When LaMnSi2 (Cmcm) (+1% biaxial strain in the (010) plane) is calculated with PBE, the electronic DOS in a window of about ±0.2 eV centered on the Fermi energy is 0.378 states/eV per atom, the spin polarisation near the Fermi level is -24.11 % and the highest spin magnetic moment among all atomic sites is 2.131 μ_B. Experimentally, LaMnSi2 (Cmcm) has an ordered moment of 2.07 μB (for Mn, give or take 0.19, at 2 K, by neutron diffraction, on a powder).